{"formula": "MoPd3(11-20) surface", "sg": "R-3m, no. 166", "case": "slab thickness = 11.0 Å", "xc": "r²SCAN", "work function [eV]": 4.48}
{"formula": "IrRh", "sg": "R-3m, no. 166", "case": "neutral rhodium vacancy (V_Rh), 32-atom supercell", "xc": "r²SCAN", "average outward breathing displacement of the defect's nearest neighbours [Å]": -0.021, "largest atomic shift in the host crystal [Å]": 0.038}
{"formula": "Sc2HfGa", "case": "slab cut parallel to the (110) plane, roughly 9 angstroms thick, using the ordered phase's crystallographic axes, outermost gallium atoms replaced by aluminum", "xc": "vdW-DF3-opt2", "DOS near EF (about ±0.2 eV) [states/eV per atom]": 1.344}
{"formula": "Ti2MnPt2PdAl2", "sg": "P-4m2, no. 115", "case": "neutral aluminum vacancy (V_Al), 32-atom supercell", "xc": "PBEsol", "average outward breathing displacement of the defect's nearest neighbours [Å]": -0.039, "largest atomic shift in the host crystal [Å]": 0.164}
{"formula": "AuAg4", "case": "slab cut parallel to the (10-11) plane, ~10 Å slab cut parallel to {733} of the cubic parent structure, with Cu occupying the outermost Ag sites", "xc": "WC", "work function [eV]": 4.51}
{"formula": "BaCrP2O7", "sg": "P-1, no. 2", "xc": "PBEsol", "calculated largest energy gap near the Fermi level [eV]": 1.264, "calculated occupied-unoccupied gap [eV]": 1.264}
{"formula": "Hf2TaSi2(100) surface", "sg": "P4/mbm, no. 127", "case": "slab thickness = 6.8 Å", "xc": "rMS-RPBEl", "remark": "doubtful: it includes the strain energy of another functional's geometry", "specific surface energy [J/m²]": 2.67}
{"formula": "Cs2SnZn2Te4", "sg": "C2/m", "case": "(010) surface, 4.5 Å film", "xc": "PBEsol", "ionization potential (IP) [eV]": 4.23}
{"formula": "CuInTe2", "sg": "I-42d", "case": "Ni substituting for Cu, 1 in 10", "xc": "r²SCAN", "substitution energy E_sub [eV]": 0.56}
{"formula": "YLuSc2In2O", "sg": "Cmcm, no. 63", "xc": "MS-PBEl", "remark": "doubtful: it includes the strain energy of another functional's geometry", "ΔEf [eV/atom]": -1.21}
{"formula": "Cd3Se2Te", "sg": "I-4m2, no. 119", "xc": "HSE06", "calculated Eg [eV]": 1.34}
{"formula": "Ta2Re2W3", "sg": "Cm, no. 8", "xc": "PET-OMAD-S (machine-learned potential)", "ΔEf [eV/atom]": -0.11}
{"formula": "SrRuZnP(101) surface", "sg": "P4/nmm, no. 129", "case": "slab thickness = 11.1 Å", "xc": "vdW-DF2", "DOS near EF (about ±0.2 eV) [states/eV per atom]": 0.512}
{"formula": "GdZnPO(11-20) surface", "sg": "R-3m, no. 166", "case": "slab thickness = 7.8 Å", "xc": "PBEsol", "ionization potential (IP) [eV]": 4.14}
{"formula": "Ba2BiNbO6", "sg": "C2/c, no. 15", "case": "lead at the barium position (Pb_Ba) (site 2 of 2), 1/8 substitution", "xc": "MS1", "calculated largest energy gap near the Fermi level [eV]": 2.545, "calculated occupied-unoccupied gap [eV]": 2.545, "experiment": "Ba2BiNbO6 (double perovskite, R-3): band gap 2.8 eV (film, 300 K, UV-vis-NIR absorption)"}
{"formula": "Zr4CN3(10-10) surface", "sg": "P-3m1, no. 164", "case": "slab thickness = 13.8 Å", "xc": "r2SCAN+D3(BJ)-ATM", "specific surface energy [J/m²]": 2.58}